{"compound": "Mg2CoH5", "space_group": "P4/nmm", "experiment": "density = 2.82 g/cm³", "method": "r2SCAN+rVV10", "ρ_calc [g/cm3]": 2.96, "E_hull (compound itself excluded from the hull) [meV per atom]": -64, "cohesive energy Ec [eV atom⁻¹]": 2.85}
{"compound": "Al(SO4)F", "space_group": "I212121", "method": "r2SCAN", "V/N [Å³ per atom]": 11.2}
{"compound": "EuHfN2", "space_group": "Fd-3m", "method": "r2SCAN", "ΔHf [eV atom⁻¹]": -1.73}
{"compound": "MgVO3", "space_group": "R-3", "method": "PBEsol", "largest atom-resolved magnetic moment [μ_B]": 0.75, "saturation magnetisation μ_0M_s [T]": 0.24, "magnitude of the spin polarization at the Fermi level [%]": 100, "ferromagnetic stabilization energy relative to the lowest competing magnetic order [meV per magnetic atom]": 10}
{"compound": "LiBH4", "space_group": "I-4", "method": "HSE06", "computed lowest direct bandgap [eV]": 8.37}
{"compound": "CsLuSnS4", "space_group": "R-3", "method": "r2SCAN+rVV10", "ΔHf [eV atom⁻¹]": -1.39}
{"compound": "CaLaB8", "space_group": "Cmmm", "method": "PBE", "ρ_calc [g/cm3]": 4.07, "E_hull (compound itself excluded from the hull) [meV per atom]": 14, "cohesive energy Ec [eV atom⁻¹]": 6.09, "electronic DOS g(EF) [per eV per atom]": 0.17}
{"compound": "Li3Fe2As3O8", "space_group": "Pm", "method": "r2SCAN+U", "V/N [Å³ per atom]": 11.6}
{"compound": "NaAlVF6", "space_group": "Imma", "method": "r2SCAN", "ΔHf [eV atom⁻¹]": -3.39}
{"compound": "ZnNi2Co2O5", "space_group": "I4/mmm", "method": "r2SCAN+U", "ρ_calc [g/cm3]": 6.67, "E_hull (compound itself excluded from the hull) [meV per atom]": 26}
{"compound": "CsMn2P2", "space_group": "I4/mmm", "experiment": "volume = 23.87 Å³/atom (diffraction)", "method": "r2SCAN+rVV10", "V/N [Å³ per atom]": 23.6}
{"compound": "IrBi2", "space_group": "C2/m", "method": "r2SCAN", "ρ_calc [g/cm3]": 13.06, "cohesive energy Ec [eV atom⁻¹]": 3.90, "electronic DOS g(EF) [per eV per atom]": 0.437}
{"compound": "Rb3Fe2O6", "space_group": "P1", "method": "r2SCAN+U", "magnetic moment [Bohr magnetons per atom]": 0.09}
{"compound": "Ta8V2O7", "space_group": "I4/mmm", "method": "PBE", "ρ_calc [g/cm3]": 12.67, "E_hull (compound itself excluded from the hull) [meV per atom]": 16, "cohesive energy Ec [eV atom⁻¹]": 7.39, "electronic DOS g(EF) [per eV per atom]": 0.43}
{"compound": "LuSc2Hf6", "space_group": "Cm", "method": "r2SCAN", "ρ_calc [g/cm3]": 10.60, "E_hull (compound itself excluded from the hull) [meV per atom]": 33, "cohesive energy Ec [eV atom⁻¹]": 5.59, "electronic DOS g(EF) [per eV per atom]": 0.82}
{"compound": "Sr2Co2O5", "space_group": "Amm2", "method": "r2SCAN+U", "ρ_calc [g/cm3]": 5.13, "E_hull (compound itself excluded from the hull) [meV per atom]": 19}
{"compound": "NbAl4", "space_group": "P4/nmm", "system": "compare: mixture", "method": "LDA against the same mixture", "formation energy with respect to competing phases (LDA) [meV per atom]": 27}
{"compound": "MnFeVTe3", "space_group": "R3m", "method": "r2SCAN", "V/N [Å³ per atom]": 23.3}
{"compound": "NiP3O9", "space_group": "P1", "method": "r2SCAN", "computed lowest direct bandgap [eV]": 0.50}
{"compound": "Gd3Ir7B2", "space_group": "R-3m", "method": "r2SCAN", "K0 [GPa]": 220}
{"compound": "CoFeO2(OH)2", "space_group": "P21/c", "method": "r2SCAN", "K0 [GPa]": 191}
{"compound": "AlB4O6N", "space_group": "F-43m", "method": "PBE", "ΔHf [eV atom⁻¹]": -2.34}
{"compound": "rock-salt SnTe", "space_group": "Fm-3m", "method": "PBEsol", "degree of compensation of positive thermal expansion by NTE modes at T = 300 K, calculated with PBEsol [%]": 1}
{"compound": "Tl2Pt3S4", "space_group": "P2/m", "method": "r2SCAN+rVV10", "modulus of rigidity [GPa]": 20, "tensile modulus [GPa]": 55}
{"compound": "AgSrTeF", "space_group": "P4/nmm", "method": "r2SCAN+rVV10", "magnetic moment [Bohr magnetons per atom]": 0.00}
{"compound": "PbNiO3", "space_group": "R3c", "method": "r2SCAN linear response, Monte Carlo", "Néel temperature from linear-response theory [K]": 239}
{"compound": "La3Ti2N5I2", "space_group": "P4mm", "method": "r2SCANh", "magnetic moment [Bohr magnetons per atom]": 0.00}
{"compound": "UTaN2", "space_group": "P63/mmc", "method": "r2SCAN", "ΔHf [eV atom⁻¹]": -1.20}
{"compound": "Ni3TeO6 (nickel orthotellurate)", "space_group": "Pc", "method": "r2SCAN", "modulus of rigidity [GPa]": 93, "tensile modulus [GPa]": 240}
{"compound": "CaFe2S4", "space_group": "P21/c", "system": "transition: Néel", "method": "r2SCAN linear response", "Curie-Weiss temperature from linear response [K]": -1783, "spin-wave bandwidth (linear response) [meV]": 218, "magnon velocity vm calculated by the linear-response method [km/s]": 74.1}
{"compound": "Mn4NBr5", "space_group": "P-1", "method": "r2SCAN+U+rVV10", "ρ_calc [g/cm3]": 4.77, "E_hull (compound itself excluded from the hull) [meV per atom]": 88}
{"compound": "TlHfO2F", "space_group": "Pnma", "method": "r2SCAN+rVV10", "ρ_calc [g/cm3]": 9.34, "E_hull (compound itself excluded from the hull) [meV per atom]": 46, "cohesive energy Ec [eV atom⁻¹]": 6.15}